Calculations on tarbuttite (Zn<sub>2</sub>PO<sub>5</sub>H) with r2SCAN+D4 yield an E<sub>form</sub> of -1.95 eV atom⁻¹.
Calculations on AgSe<sub>2</sub>Cl<sub>6</sub> [P-1, No. 2] with r2SCAN+rVV10 yield an E<sub>form</sub> of -0.44 eV atom⁻¹.
Calculations on TiSeI [P2<sub>1</sub>/m, No. 11] with r2SCAN+rVV10 yield an E<sub>form</sub> of -1.17 eV atom⁻¹.
With r2SCAN+rVV10, we obtain for GaLiTe<sub>2</sub> [P-42c, No. 112] an E<sub>form</sub> of -0.70 eV atom⁻¹.
With r2SCAN+rVV10, we obtain for Ac<sub>3</sub>SbO<sub>3</sub>F<sub>3</sub> [R3m, No. 160] an E<sub>form</sub> of -3.72 eV atom⁻¹.
Calculations on RbIO3 [R3m] with r2SCAN+rVV10 yield an E<sub>form</sub> of -1.07 eV atom⁻¹.
With PBE, we obtain for Bi<sub>2</sub>O<sub>2</sub>Se [I4/mmm, No. 139] an E<sub>form</sub> of -0.95 eV atom⁻¹. Experiment gives it a formation enthalpy of -0.9072 eV/atom (298 K, temperature dependence of measured decomposition pressure).
Calculations on Pt<sub>2</sub>LaSi<sub>2</sub> [P4/nmm, No. 129] (nonmagnetic calculation) with r2SCAN yield an E<sub>form</sub> of -1.19 eV atom⁻¹.
With PBE, we obtain for Pt<sub>2</sub>Pd<sub>3</sub>Cs<sub>10</sub> [Immm, No. 71] an E<sub>form</sub> of 0.02 eV atom⁻¹.
With r2SCAN+rVV10, we obtain for LiSbS<sub>2</sub> [Cc, No. 9] an E<sub>form</sub> of -0.76 eV atom⁻¹.
Calculations on U<sub>5</sub>P<sub>2</sub>S<sub>3</sub> [R-3m, No. 166] with r2SCAN yield an E<sub>form</sub> of -1.60 eV atom⁻¹.
Calculations on Al<sub>2</sub>CaSr<sub>5</sub>O<sub>8</sub>F<sub>2</sub> [Fmm2, No. 42] with r2SCAN yield an E<sub>form</sub> of -3.36 eV atom⁻¹.
With PBE+D3, we obtain for SiNH<sub>6</sub>I [Pmn2<sub>1</sub>, No. 31] an E<sub>form</sub> of -0.29 eV atom⁻¹.
Calculations on AlMnLiF<sub>6</sub> [P312, No. 149] with r2SCAN+U yield an E<sub>form</sub> of -3.44 eV atom⁻¹.
Calculations on Fe2CuAl [F-43m] with r2SCAN yield an E<sub>form</sub> of -0.11 eV atom⁻¹.
With r2SCAN+rVV10, we obtain for VIn<sub>2</sub>Te<sub>4</sub> [P-3m1, No. 164] an E<sub>form</sub> of -0.49 eV atom⁻¹.